Simulation summary

OsRuAl4 in C2/m, +3.6% shear strain between [010] and [100] / DFT-PBEsol (remark: without LO-TO splitting) / top zone-centre optical mode: 461 cm^-1
GeZn2O3 in C2 / DFT-PBE / directionally averaged hole effective mass (harmonic mean): 1.814 m_0
Al5InAs3P3 in P1, +1.2% uniaxial strain along [100] / DFT-PBEsol / ΔE vs. the undeformed cell: 1.061 meV atom⁻¹ / stress along the uniaxial loading direction (positive for tension): 1.285 GPa
SnGe3 in P-3m1, +0.8% biaxial strain in the (0001) plane / GFN1-xTB (tight binding) (remark: without LO-TO splitting) / top zone-centre optical mode: 237 cm^-1
Zn5SSe2Te2 in Imm2, -1.6% uniaxial strain along [100] / DFT (LDA) / directionally averaged hole effective mass (harmonic mean): 0.190 m_0
GaAlO3 in Cm, +1.6% uniaxial strain along [001] / DFT-PBEsol / ΔE vs. the undeformed cell: 1.913 meV atom⁻¹ / stress along the uniaxial loading direction (positive for tension): 3.832 GPa
antiperovskite Fe3PdN / DFT-PBE / net magnetic moment μ: 1.66 Bohr magnetons per atom
GaAl2As3 in P3m1 / GFN1-xTB (tight binding) / V/N: 22.4 Å³ per atom
HfSnS4 in P2/m, +1.5% biaxial strain in the (100) plane / SevenNet-l3i5+D3(BJ) (machine-learned potential) / V/N: 22.5 Å³ per atom
ordered ZnS0.75Se0.25 in P3m1, -1% uniaxial strain along [0001] / DFT (LDA) / strain averaged over the two transverse directions: 0.266 %
Zn5Sn in R32, at 10 GPa / DFT (LDA) / V/N: 14.5 Å³ per atom
ordered Sn0.125Ge0.875 in Pmm2 / SevenNet-l3i5 (machine-learned potential) / V/N: 25.0 Å³ per atom
Be3Ga in P-6m2 / DFT-PBEsol (remark: doubtful) / Fermi velocity averaged over the Fermi surface: 11.66 10⁵ m/s
ordered Mo0.5W0.5N in Pmm2 / DFT-PBE / calculated bandgap energy: 0.00 eV
Ta2SnTiO8 in I-42m / DFT-PBE (remark: doubtful) / directionally averaged hole effective mass (harmonic mean): 4.652 m_0
Sr3Hf2ZrO9 in P4/mmm / DFT-r2SCAN (remark: doubtful) / directionally averaged hole effective mass (harmonic mean): 1.258 m_0
Ag2TaNbO6 in R3 / SevenNet-0 (machine-learned potential) / elastic stiffness coefficient c44: 14.68 GPa / ν (Hill average): 0.426 / polycrystalline longitudinal sound velocity: 4.416 km s⁻¹ / v_t (polycrystal): 1.582 km s⁻¹ / Debye temperature from elastic wave velocities: 229.3 K
SnSrHf2O6 in P4/mmm / SevenNet-0 (machine-learned potential) (remark: without LO-TO splitting) / top zone-centre optical mode: 812 cm^-1
BP in P-6m2 / MACE-MPA-0 (machine-learned potential) (remark: doubtful: it includes the strain energy of another functional's geometry) / formation energy per atom: 0.00 eV atom⁻¹ [measured: BP (F-43m): formation enthalpy = -0.598 eV per atom (give or take 0.024, from β-rhombohedral boron and white phosphorus, at 298 K, by fluorine combustion calorimetry)]
Na2Pt in P63/mmc / DFT (LDA) / calculated bandgap energy: 0.00 eV
zinc-blende CdO, +1% biaxial strain in the (110) plane / DFT-PBEsol / ΔE vs. the undeformed cell: 0.999 meV atom⁻¹ / avg. in-plane stress (+ = tension): 1.103 GPa
Lu2Si2O7 in Fd-3m / DFT (LDA) / calculated bandgap energy: 4.98 eV [measured: Lu2Si2O7 (C2/m): optical gap = 7.15 eV (10 K, exciton peak in synchrotron VUV luminescence excitation)]
Mn3Co3Ga2 in R-3m / MACE-MPA-0 (machine-learned potential) / G_Hill: 48.68 GPa / Young's modulus (Voigt–Reuss–Hill average): 129.6 GPa / elastic stiffness coefficient c11: 248.9 GPa / elastic stiffness coefficient c12: 95.93 GPa / elastic stiffness coefficient c13: 54.68 GPa / elastic stiffness coefficient c33: 247.7 GPa
InAu7O4 in C2/m / GW (G₀W₀@PBE) / calculated bandgap energy: 0.83 eV
ordered WS1.75Se0.25 in P3m1 / PBE+D3(BJ) / V/N: 17.7 Å³ per atom
Mg4Hf2SiGeN8 in P1 / RPBE (remark: doubtful: it includes the strain energy of another functional's geometry) / formation energy per atom: -0.81 eV atom⁻¹
W4Ni3 in Fmm2 / vdW-DF-cx (remark: doubtful: it includes the strain energy of another functional's geometry) / formation energy per atom: 0.10 eV atom⁻¹
Sn3SiO8 in P2, +1% uniaxial strain along [100] / DFT-PBEsol / V/N: 10.9 Å³ per atom
In2AlGaO6 in Cm, -3% biaxial strain in the (100) plane / DFT-PBEsol / unit-cell parameter a: 13.25 Å / b lattice parameter: 3.101 Å / c-axis lattice parameter: 5.782 Å / density: 5.986 g/cc / mean nearest-neighbor separation: 1.856 Å / shortest O–neighbor distance in the first coordination shell: 1.752 Å
NbBiBr in P3m1 / LDA (VWN) / density of electronic states g(E) within roughly 0.2 eV on either side of the Fermi level: 0.650 states/eV per atom / Fermi velocity averaged over the Fermi surface: 3.852 10⁵ m/s
cubic perovskite CaSnO3 / HSE06@PBE / calculated E_g^dir: 4.589 eV
Mo3N2 in R-3m / DFT-PBEsol (remark: doubtful: it includes the strain energy of another functional's geometry) / formation energy per atom: -0.40 eV atom⁻¹